CsTaB2O6 (Pmn21) by r²SCAN → mean atomic volume 14.6 A^3/atom; vs experiment: volume = 14.41 Å³/atom (diffraction)
fredrikssonite (Mg2MnO2(BO3)) by r2SCAN+U → mean atomic volume 9.5 A^3/atom
Zr4SiN2 (Cmcm) by r²SCAN → mean atomic volume 15.4 A^3/atom
SiO2 (I-43m) by r²SCAN → mean atomic volume 18.8 A^3/atom; vs experiment: SiO2 (P3221): volume = 12.58 Å³/atom (298 K, diffraction)
double perovskite Cs2NaFeCl6 by r2SCAN+U+rVV10 → mean atomic volume 27.0 A^3/atom; vs experiment: volume = 27.64 Å³/atom (300 K, diffraction)
rubidium erbium oxide (RbErO2) (R-3m) by r²SCAN → mean atomic volume 16.6 A^3/atom; vs experiment: volume = 16.66 Å³/atom (diffraction)
cesium sodium bismuth chloride (Cs2NaBiCl6) (Fm-3m) by r2SCAN+rVV10 → mean atomic volume 31.2 A^3/atom; vs experiment: volume = 31.87 Å³/atom (298 K, diffraction)
copper titanium oxide (CuTi2O5) (C2/c) by r²SCAN → mean atomic volume 10.5 A^3/atom
YB2C2 (P4/mbm) by r²SCAN → mean atomic volume 10.2 A^3/atom
copper magnesium gallium selenide (CuMg2GaSe4) (I-42m) by r²SCAN → mean atomic volume 24.0 A^3/atom
lithium osmium hydride (Li4OsH6) (R-3c) by r²SCAN → mean atomic volume 8.9 A^3/atom
beta-ZrNCl by r2SCAN+rVV10 → mean atomic volume 17.3 A^3/atom; vs experiment: volume = 17.29 Å³/atom (diffraction)
TlPO3 (P21/c) by r²SCAN → mean atomic volume 16.4 A^3/atom
lead sulfide (PbS2) (I4/mcm) by r²SCAN → mean atomic volume 23.8 A^3/atom
Ba2Cr3As2O2 (I4/mmm) by r²SCAN → mean atomic volume 19.2 A^3/atom
bismuth copper fluoride (BiCu2F6) (C2/m) by r²SCAN → mean atomic volume 14.2 A^3/atom